Simulation summary

Li2H6PtO6 (P-3, #147), -2.25% biaxial strain in the (0001) plane, other dimensions held
functional: GW (G0W0@HSE06)
theoretical band gap: 6.11 eV

Nb3Au (Pm-3n)
functional: r2SCAN+rVV10
theoretical band gap: 0.00 eV
experimental value: band gap = 0 eV (a metal, no gap)

Na2MoF5 (P4/mmm)
functional: TASK
remark: not the ground state; doubtful
electron effective mass: 0.77 electron masses

CoPt2Ni intermetallic (P2/m, #10), +1.2% biaxial strain in the (001) plane
functional: r2SCAN
volume: 13.7 Å³ per atom

Mn2Fe2Ni intermetallic (I4mm, #107)
functional: r2SCAN
lattice constant a: 2.672 Å
lattice constant c: 18.19 Å
density: 7.165 g/cm³
mean distance to the nearest neighbour: 2.532 Å
shortest distance from Fe to its first shell of neighbours: 2.451 Å
longest distance from Fe to its first shell of neighbours: 2.672 Å

francium molybdenum copper iodide Fr2MoCuI6 (Fm-3m, #225)
functional: WC
remark: not the ground state
largest spin moment on one atom: 2.317 μB

yttrium bismuth oxide Y2BiO2 (I4/mmm, #139), +1.2% biaxial strain in the (100) plane
functional: PBEsol
lowest optical phonon at the zone centre (negative if imaginary): 57.96 cm⁻¹

molybdenum tantalum vanadium germanide MoTaV2Ge2 (P4mm, #99)
functional: PBEsol
lowest optical phonon at the zone centre (negative if imaginary): 81.45 cm⁻¹

Cd3S2Se (Immm, #71)
functional: PBEsol
formation energy: -0.52 eV per atom

Hf3NbC2N2 (P-6m2, #187), on the lattice of Hf3ZrC2N2
functional: r2SCAN
resistivity from phonons at 300 K (in the basal plane): 37.51 μΩ cm
resistivity from phonons at 300 K (along c): 39.95 μΩ cm
electron-phonon coupling constant λ: 0.447
electrons' mean free path at 300 K: 6.027 nm

half-Heusler TiPtGe (F-43m), +3% biaxial strain in the (110) plane
functional: r2SCAN
energy relative to the unstrained cell: 25.61 meV/atom
mean in-plane stress, positive in tension: 7.550 GPa

PbLaO2F (P21/m)
functional: HSE06
theoretical band gap: 3.64 eV